Computed values

FeSe in Pnma | DFT-r2SCAN | V/N 17.1 Å³/atom [experiment: FeSe (P4/nmm): volume 19.68 Å³/atom (293 K, diffraction)]
ScTi2Al in I4/mmm | DFT-PBE | V/N 18.2 Å³/atom
ZrMn2Pt3Sb3 in C222 | DFT-r2SCAN | V/N 20.9 Å³/atom
NiZr2S4 in C2/m | DFT-r2SCAN | V/N 18.4 Å³/atom
NaTiSe2 in R-3m | DFT-r2SCAN | V/N 21.2 Å³/atom
Sc4NiSi5 in Pmmn | DFT-PBE | V/N 16.9 Å³/atom
CsKTe in Pbca | DFT-r2SCAN | V/N 45.3 Å³/atom
CsGa19Ge17Te18 in R3m | r2SCAN+rVV10 | V/N 32.7 Å³/atom
BaMg2P2 in P-3m1 | DFT-PBE | V/N 25.3 Å³/atom
BaNb2O6 in Pbam | DFT-r2SCAN | V/N 13.9 Å³/atom [experiment: BaNb2O6 (P21/c): volume 13.86 Å³/atom (diffraction)]
Cs2RbCrF6 in Fm-3m | DFT-r2SCAN | V/N 19.3 Å³/atom
KIOF4 in P21/m | DFT-r2SCAN | V/N 19.9 Å³/atom
BaNi3As2 in P6/mmm | DFT-r2SCAN | V/N 17.1 Å³/atom
Li4Fe3F12 in P312 | r2SCAN+U | V/N 10.3 Å³/atom
Pd3Bi in I4/mmm | DFT-r2SCAN | V/N 17.3 Å³/atom
MgCoGa2 in Pnma | DFT-r2SCAN | V/N 15.1 Å³/atom